We ran OFR2 on Ga2Zn2CaBa (P-3m1) and found that its calculated band gap is 0.00 eV.
When Pt3Pd (Cmmm) (on the lattice of Pt3Cu) is calculated with PBEsol+DMFT, the largest lasting moment of a d shell in the paramagnet is 0.095 μB, the largest instantaneous moment of a d shell is 0.754 μB and the mass enhancement of the quasiparticles is 1.042.
When L12 Ni3Ge (Pm-3m) is calculated with DFT-PBEsol (remark: without LO-TO splitting), the highest zone-center phonon is 297 cm-1.
We ran DFT (LDA) on zinc silicon nitride (P3m1) (remark: doubtful: it includes the strain energy of another functional's geometry) and found that its formation energy is -0.96 eV/atom.
When Ti3C2 (R-3c) (on the lattice of Mo3C2) is calculated with DFT-r2SCAN, the mean distance to the nearest neighbour is 2.107 Å and the mean distance from the Ti site to its 4 nearest neighbours is 2.127 Å.
We ran HSE12 on ordered Ba2Sb0.5As0.5 (P4/mmm) and found that its lowest optical phonon at the zone centre (negative if imaginary) is 41.45 cm⁻¹.
We ran AM05 on PtMgAs (F-43m) and found that its lowest optical phonon at the zone centre (negative if imaginary) is 119.3 cm⁻¹.
We ran vdW-DF-C09 on TlPS2Se2 (C2) (remark: doubtful: it includes the strain energy of another functional's geometry) and found that its formation energy is -0.22 eV/atom.
We ran N12 on Mg2Na2AsSb (P4mm) and found that its volume is 24.1 Å³/atom.
We ran PET-MAD-S 1.6 (machine-learned potential) on CsInS2 (C2/c) and found that its formation energy is -1.17 eV/atom.
We ran DFT (LDA) on ZrSi2O6 (C2/m) (remark: doubtful: it includes the strain energy of another functional's geometry) and found that its formation energy is -3.27 eV/atom.
When AuCsSe3 (C2/c) is calculated with DFT-r2SCAN, the mean distance from Se to its 2 nearest neighbours is 2.406 Å.
When 1T-NbTe2 (P-3m1) is calculated with rVV10, the density is 6.896 g/cm³, the mean distance to the nearest neighbour is 2.841 Å, the lattice constant a is 3.742 Å, the lattice constant c is 6.912 Å and the mean distance from the Nb site to its 6 nearest neighbours is 2.841 Å. In the lab, NbTe2 (C2/m) shows a density of 7.62 g/cm³. In the lab, NbTe2 (P-3m1) shows a = 3.66 Å (nanostructure).
We ran r2SCAN50 on In4SeS3 (Cm) (+1% biaxial strain in the (100) plane, other dimensions held) and found that its calculated smallest direct gap is 3.509 eV.
We ran HLE17 on Ca2ThTe4 (Cmmm) and found that its hole mass (harmonic mean over directions) is 1.676 m_e.
When GdTeSe2O (P4/nmm) is calculated with DFT-PBEsol, the density of states within about 0.2 eV of the Fermi level is 0.140 states/eV per atom, the spin polarisation near the Fermi level is 0.42 % and the largest spin moment on one atom is 6.855 μB.
When Cu2GaAlSe4 (I-42m) is calculated with WC, the volume is 21.6 Å³/atom.
We ran BEEF-vdW on Ga2Rb2SiGe (P-6m2) (+1% biaxial strain in the (0001) plane) (remark: without LO-TO splitting) and found that its highest zone-center phonon is 300 cm-1.
We ran PET-MAD-S 1.6 (machine-learned potential) on wurtzite ZnO (P63mc) (-0.8% biaxial strain in the (10-10) plane) and found that its energy relative to the unstrained cell is 0.796 meV/atom and its mean in-plane stress, positive in tension is -1.394 GPa.
When CdLiRbF6 (P312) is calculated with WC, the formation energy is -1.96 eV/atom.
We ran DFT-HSE06 on ilmenite-type zinc metasilicate (R-3) and found that its calculated band gap is 5.92 eV.
When MgFePt2 (P4/mmm) (+0.5% biaxial strain in the (001) plane) is calculated with DFT-r2SCAN, the density of states within about 0.2 eV of the Fermi level is 0.480 states/eV per atom, the mean Fermi velocity is 5.185 10⁵ m/s, the spin polarisation near the Fermi level is -58.61 %, the largest spin moment on one atom is 3.413 μB, the energy relative to the unstrained cell is 0.596 meV/atom and the mean in-plane stress, positive in tension is 1.222 GPa.
When OsGe (P213) is calculated with rSCAN, the calculated smallest direct gap is 0.466 eV.
When nickel monoaluminide (Pmmn) is calculated with MS-PBEl, the density of states within about 0.4 eV of the Fermi level is 0.442 states/eV per atom.